## monoclinic Ba₂LuBiAu₂Te₆ (C2/m)
PBEsol results
volume: 30.7 Å³/atom

## rhombohedral Pb₃BiO₆ (R3̄)
r2SCAN results
volume: 16.0 Å³/atom

## rhombohedral YAlB₂O₆ (R3̄)
r2SCANh results
volume: 9.7 Å³/atom

## hexagonal TiS (P6̄m2), under an applied pressure of 4 GPa
r2SCAN results
volume: 14.5 Å³/atom
experiment: TiS (R-3m) at ambient pressure: volume = 14.86 Å³/atom (diffraction)

## orthorhombic Ca₂Ni₆Cu₃Ag (Imm2), uniaxial strain ε = +0.75% along [001]
PBEsol results
volume: 14.2 Å³/atom

## monoclinic Zn₅S₂SeTe₂ (Cm)
r2SCAN results
volume: 23.5 Å³/atom

## scrutinyite (PbO₂), under an applied pressure of 8 GPa
r2SCAN results
volume: 12.9 Å³/atom
experiment: PbO2 (Pbcn) at ambient pressure: volume = 13.49 Å³/atom (diffraction)

## monoclinic SnZnO₂ (P2₁/m), under an applied pressure of 10 GPa
LDA results
volume: 12.7 Å³/atom

## tetragonal BaLu₂PdO₅ (P4/mbm)
PBEsol results
volume: 13.2 Å³/atom

## Ti5Ni6Al (Immm)
r2SCAN+rVV10 results
volume: 13.0 Å³/atom

## monoclinic In₃GaTe₃Se (Cm), uniaxial strain ε = -0.75% along [010]
PET-OMAD-S (machine-learned potential) results
volume: 26.7 Å³/atom

## Nb7W6O30 (P3)
MACE-MPA-0 (machine-learned potential) results
volume: 14.1 Å³/atom